Computed values

When tetragonal Hg3Zn4Te7 (I-4m2) is calculated with Stillinger-Weber (force field), the wavenumber of the lowest-lying optical phonon at the Brillouin zone centre (negative if imaginary) is 24.00 cm^-1.

When tetragonal Na2PH (I4mm) is calculated with PBEsol, the static dielectric constant is 8.

When NaK2Br3 (I4/mmm) is calculated with LDA, the ΘD (elastic) is 199.9 K.

We ran PBEsol on orthorhombic NbZr2C (Cmcm) and found that its wavenumber of the lowest-lying optical phonon at the Brillouin zone centre (negative if imaginary) is 52.62 cm^-1.

We ran WC on Mg3BN3 (P4/mmm) and found that its ΔHf is -0.9 eV per atom.

We ran HSE06 on hexagonal Al3Y2GaN6 (P-6m2) (remark: doubtful: it includes the strain energy of another functional's geometry) and found that its ΔHf is -1.0 eV per atom.

When monoclinic WNb2C3 (Cm) is calculated with r²SCAN, the average volume per atom is 11 Å³/atom.

When trigonal SiGe (P3m1) is calculated with PET-MAD-S 1.6 (machine-learned potential) (remark: without LO-TO splitting), the highest phonon wavenumber at q = 0 (without LO–TO splitting) is 412 cm^-1. Measurements on Si0.5Ge0.5 (diamond-type random alloy, Fd-3m) find a highest zone-centre phonon of 490 cm⁻¹ (film, 300 K, Raman scattering).

When tetragonal LaScAuSi2 (I-4m2) is calculated with LAK, the D(E) averaged from about 0.2 eV below to about 0.2 eV above EF is 0.480 states/eV per atom.

When monoclinic CdSbP (C2) is calculated with PBEsol, the average volume per atom is 26 Å³/atom.

We ran PBEsol on orthorhombic Ga2NSb (Pmc21) (at 2 GPa) and found that its D(E) averaged from about 0.2 eV below to about 0.2 eV above EF is 0.224 states/eV per atom.

When Y2ScInN4 (P4/mmm) (-1.5% biaxial strain in the (001) plane) is calculated with r²SCAN (remark: without LO-TO splitting), the highest phonon wavenumber at q = 0 (without LO–TO splitting) is 498 cm^-1.

We ran PBEsol on hexagonal Na2TiF6 (P-62m) and found that its average electron effective mass is 2.51 m_e.

We ran HSE06 on RbMg4P2As (P4/mmm) (+2.4% uniaxial strain along [100]) and found that its wavenumber of the lowest-lying optical phonon at the Brillouin zone centre (negative if imaginary) is 21.03 cm^-1.

We ran PET-MAD-S 1.6+D3(BJ) (machine-learned potential) on tetragonal Ga2Al4P3Sb3 (P-4m2) and found that its average volume per atom is 24 Å³/atom.

When Al5PBi2Sb2 (R3m) is calculated with PBEsol, the average volume per atom is 28 Å³/atom.

When tetragonal Cs2TeF4Cl2 (I4/mmm) is calculated with PET-MAD-S 1.6 (machine-learned potential), the average volume per atom is 30 Å³/atom.

When cubic Sr2Si (Fm-3m) is calculated with PET-OMAD-S (machine-learned potential), the bulk modulus B0 is 27 GPa.

We ran r²SCAN on MgTa2Sn (P4/mmm) and found that its ΔHf is 0.1 eV per atom.

When tetragonal MgBe2ZnSe4 (P-42m) is calculated with r²SCAN, the average volume per atom is 21 Å³/atom.

We ran HSE06 on TiCu2Al (Fm-3m) (+1.5% uniaxial strain along [110]) and found that its calculated band-gap energy is 0.0 eV.

When PtSe (P42/mmc) is calculated with PBEsol, the average volume per atom is 21 Å³/atom.

When cubic CdO (Fm-3m) ((001) in-plane biaxial strain of -0.8%) is calculated with HSE06, the wavenumber of the lowest-lying optical phonon at the Brillouin zone centre (negative if imaginary) is 221.9 cm^-1.

We ran PBEsol on Li2CuRh3S6 (R-3) and found that its ΔHf is -0.7 eV per atom.